gillespite-type SrCrSi4O10 was studied in DFT-HSE06, where its volume equals 13.7 Å³ per atom. In the lab, it shows a volume of 13.50 Å³/atom (diffraction).

Cu4Sb4Se3STe4 (Pm) (-2% biaxial strain in the (001) plane) was studied in rev-vdW-DF2, where its elastic strain energy equals 6.529 meV atom⁻¹ and its ⟨σ∥⟩ (tension positive) equals -2.035 GPa.

Within vdW-DF-C09, Na2Cd2AsP (P-4m2) (remark: doubtful: it includes the strain energy of another functional's geometry) is found to have an E_form of -0.32 eV/atom.

Cd7BeS6Se2 (P3m1) was studied in DFT-r2SCAN, where its hole conductivity effective mass (directional harmonic mean) equals 0.474 m_e.

Mg2BeCd3Se6 (P3m1) was studied in rVV10, where its calculated direct gap Eg,dir equals 0.839 eV.

Within DFT-r2SCAN, Ga2Sn4BiAs (Aem2) (+1.2% biaxial strain in the (001) plane) is found to have a largest Ga–ligand distance in the first coordination shell of 2.697 angstrom and a strain component in the direction normal to (001) of -1.183 %.

Within vdW-DF-cx, TlHCl2 (P21/m) (remark: doubtful: it relaxed to a cell whose proportions differ from the given one's by over 8%) is found to have a hole conductivity effective mass (directional harmonic mean) of 1.035 m_e, a G_VRH of 3.11 GPa, a Young's modulus (Voigt–Reuss–Hill average) of 8.14 GPa and a ν_VRH of 0.308.

AgCuIn2Bi4 (P3m1) was studied in DFT-r2SCAN, where its E_form equals 0.10 eV/atom.

Within DFT-PBEsol, MnRu2Ga (R-3m) (+1.5% biaxial strain in the (10-10) plane, other dimensions held) is found to have a net magnetic moment μ of 0.00 Bohr magnetons per atom.

Fe2Co2Cu5Au3 (Cm) (-1.5% biaxial strain in the (001) plane, other dimensions held) was studied in DFT-PBEsol, where its D(E) averaged from about 0.4 eV below to about 0.4 eV above EF equals 0.637 states/eV per atom, its DOS spin polarization near EF equals -51.51 %, its maximum local spin moment equals 2.733 μB, its elastic strain energy equals 7.219 meV atom⁻¹ and its ⟨σ∥⟩ (tension positive) equals -6.300 GPa.

Within PBEsol+DMFT, CaTiSeO6 (P-31c) is found to have a long-time d-shell moment in the paramagnet (maximum over sites) of 0.000 μB and a maximum equal-time d-shell moment of 1.142 μB.

Within vdW-DF2, C6H2B2Cl2O4 (P-1) (remark: doubtful) is found to have a hole conductivity effective mass (directional harmonic mean) of 2.234 m_e.

Sb2O3 (P-421c) was studied in DFT-r2SCAN, where its me* equals 0.46 m_e.

Within DFT-PBEsol, Sc2In2GaN5 (R3m) is found to have an E_form of -0.77 eV/atom.

Fe2AsTe (P63/mmc) was studied in DFT-r2SCAN (remark: doubtful: it relaxed to a cell whose proportions differ from the given one's by over 8%), where its frequency of the lowest Γ-point optical mode (negative values denote imaginary frequencies) equals -284.7 cm^-1.

Zr2MoC2 (P-6m2) was studied in DFT-r2SCAN, where its density ρ equals 6.925 g/cm³, its average nearest-neighbor distance equals 2.213 angstrom, its cell parameter a equals 3.273 angstrom, its cell length c equals 15.64 angstrom and its first-shell ⟨d⟩ at the Zr site equals 2.329 angstrom.